Computed values

## MoSi<sub>2</sub>P<sub>2</sub>Te<sub>2</sub> in P-6m2
r2SCAN+rVV10 with independent particles and HSE06's gap results
electronic permittivity by independent particles: 12.03
spread of the onset of absorption between polarisations: 0.50 eV
limiting solar efficiency of a film 500 nm thick: 17.2 %
absorption coefficient at 589 nm: 11.62 per μm

## LaThP<sub>2</sub> in R-3m
r²SCAN results
volume: 26.5 Å³/atom

## wolframite-type ZnWO<sub>4</sub>
DD-r2SCANH with spin-orbit coupling results
calculated band gap: 5.19 eV

## LiH in P-6m2
r²SCAN results
net magnetic moment: 0.00 μB/atom

## Al<sub>4</sub>CrO<sub>5</sub>(OH)<sub>5</sub> in Pnma
r2SCAN+rVV10 results
remark: the magnetic order is undecided
largest atomic moment: 2.39 μB
magnetisation: 0.00 T
lead of parallel spins over the best other order: -1 meV per magnetic atom

## Rb<sub>3</sub>TeF in Pm-3m
an optimally tuned hybrid (PBE-based, with a spin-orbit correction) results
calculated excess of the least direct gap over the band gap, by the optimally tuned hybrid: 0.00 eV

## Cs<sub>3</sub>Ge<sub>3</sub>SbCl<sub>12</sub> in R3m
r2SCAN+rVV10 results
calculated band gap: 1.72 eV

## hexagonal LaCl<sub>3</sub>
LDA results
depth of absorption at 30.4 nm by TDDFT: 74.2 nm
depth of absorption at 58.4 nm by TDDFT: 9.1 nm
reflectance at 30.4 nm by TDDFT: 0.67 %
reflectance at 58.4 nm by TDDFT: 6.9 %
depth of absorption at 30.4 nm over that at 58.4 nm: 8.2

## SrBi<sub>2</sub>O(BO<sub>3</sub>)<sub>2</sub> in P6<sub>3</sub>
r²SCAN results
formation energy: -2.23 eV/atom

## MoAlB MAB phase in Cmcm
PBEsol results
mean linear thermal expansion at 300 K in the full quasi-harmonic approximation by PBEsol: 7.3 10⁻⁶/K
share of the other modes' expansion at 300 K that stiffening modes cancel, by PBEsol: 0.0 %
experiment: linear thermal expansion coefficient = 9.5 10⁻⁶/K (polycrystal, 298 to 1573 K, push-rod dilatometry)

## ZrCuGe in Pnma
r²SCAN results
spin polarisation of the current, negative for the minority spin: 0.0 %
lowest plasma frequency of any direction: 2.73 eV
highest plasma frequency of any direction: 3.78 eV
resistivity times mean free path: 20.2 10⁻¹⁶ Ω m²
resistivity times mean free path, along the best axis: 14.3 10⁻¹⁶ Ω m²
resistivity times mean free path, along the worst axis: 25.9 10⁻¹⁶ Ω m²

## LiBaAuSbAs in P4/nmm
r²SCAN results
phonon-limited resistivity at 300 K: 43.1 μΩ cm

## γ-SnF<sub>2</sub> in P4<sub>1</sub>2<sub>1</sub>2
r2SCAN with independent particles and HSE06's gap, where absorption reaches 1 per μm results
remark: by direct transitions alone, 0.70 eV above the indirect gap
photon energy at which absorption reaches 1 per μm: 4.91 eV

## Ga4GeSiS4 in R3m
r²SCAN results
formation energy: -0.59 eV/atom

## Li2PtGa in F-43m
r²SCAN results
phonon-limited resistivity at 300 K along the best direction in r2SCAN: 8.71 μΩ cm

## AlGeS<sub>3</sub> in P-31m
r2SCAN+D4 results
net magnetic moment: 0.00 μB/atom